According to PBEsol+D3(BJ), a 2D sheet of In₆SSe₄Te [Cm, monoclinic] (1 layer) (remark: doubtful) has a conduction band minimum below the vacuum level of 4.2 eV. According to r2SCAN, the (010) surface of SiO2 [Cc] (8.7 Å film) has a conduction band minimum below the vacuum level of 4.3 eV. When SiO2 (amorphous) is measured, the electron affinity is 0.9 eV (298 K). According to PW91, the (010) facet of Cd₂S₂SeZn [Imm2, orthorhombic] (6.2 Å film) has a conduction band minimum below the vacuum level of 4.2 eV. At the LDA level, the (112̄0) facet of w-BN (3.8 Å film) shows a conduction band minimum below the vacuum level of 4.4 eV. Measurements on BN (cubic, F-43m) find an electron affinity of -0.3 eV. According to LDA, a sheet of InGaSe2 [R3m] (3 layers) (remark: doubtful) has a conduction band minimum below the vacuum level of 5.0 eV. At the PBEsol level, the (010) facet of InN₃ScY [Imm2, orthorhombic] (4.7 Å film) shows a conduction band minimum below the vacuum level of 2.4 eV. At the LDA level, the (001) facet of Pb₃SSe₂ [Immm, orthorhombic] (12.8 Å film) shows a conduction band minimum below the vacuum level of 4.1 eV. According to r2SCAN+D3(BJ)-ATM, the (112̄0) facet of MgS₂Se₂Zn₃ [P3m1, trigonal] (4.0 Å film) has a conduction band minimum below the vacuum level of 3.1 eV. At the PBEsol+D3+SOC level, the (0001) surface of GaP [R-3m] (6.3 Å film) shows a conduction band minimum below the vacuum level of 3.1 eV. In experiments on GaP (F-43m), the electron affinity is 3.8 eV. At the HSE06@PBE level, a Pb_Ga center in a sheet of AlGaTe₂ (20% Pb) (remark: doubtful) shows a conduction band minimum below the vacuum level of 4.1 eV. At the rev-vdW-DF2 level, a 2D sheet of BiSbSe₃ [R3m, rhombohedral] (3 layers) (remark: doubtful) shows a conduction band minimum below the vacuum level of 5.3 eV. At the r2SCAN level, a thin (101̄0)-oriented layer of BaCl₂ (about 14 Å thick, with I for the outermost Cl) shows a conduction band minimum below the vacuum level of 2.7 eV. According to LDA, the (100) facet of C₂GeSi₃ [Imm2, orthorhombic] (9.7 Å film) has a conduction band minimum below the vacuum level of 4.8 eV. According to HSE06@PBE, the (112̄0) facet of AlInPSb [R3m, rhombohedral] (8.5 Å film) has a conduction band minimum below the vacuum level of 3.7 eV. According to r2SCAN, the (112̄0) facet of Cd₂Hg₂SeTe₃ [R3m, rhombohedral] (6.9 Å film) has a conduction band minimum below the vacuum level of 4.1 eV. According to PBE, the (100) surface of ScGaO3 [C2/m] (19.0 Å film) has a conduction band minimum below the vacuum level of 3.1 eV. At the r2SCAN+rVV10 level, a 2D sheet of GeS shows a conduction band minimum below the vacuum level of 3.3 eV. At the WC level, the (100) surface of ZrO2 [Pca21] (10.4 Å film) shows a conduction band minimum below the vacuum level of 3.8 eV. Measurements on ZrO2 (phase not stated) find an electron affinity of 2.5 eV. At the optB88-vdW level, a 2D sheet of α-MoO₃ [Pnma, orthorhombic] (2 layers) shows a conduction band minimum below the vacuum level of 7.0 eV. When MoO3 (Pnma) is measured, the electron affinity is 6.4 eV. According to r2SCAN+D3(BJ), a 2D sheet of IPZn₂ [R3m, rhombohedral] (1 layer) (remark: doubtful) has a conduction band minimum below the vacuum level of 2.4 eV. According to PBE+D3(BJ), a 2D sheet of MoSSe [Cm, monoclinic] (5 layers) (remark: doubtful) has a conduction band minimum below the vacuum level of 4.4 eV. At the r2SCAN+D3(BJ) level, a sheet of Sb4Se3Te3 [Cm] (2 layers) (remark: doubtful) shows a conduction band minimum below the vacuum level of 4.3 eV. According to HSE06@PBE, the (100) facet of α-As₂Te₃ (13.9 Å film) has a conduction band minimum below the vacuum level of 4.2 eV. According to PBEsol, the (100) facet of In₂N₅Sc₃ [C2/m, monoclinic] (14.0 Å film) has a conduction band minimum below the vacuum level of 3.6 eV.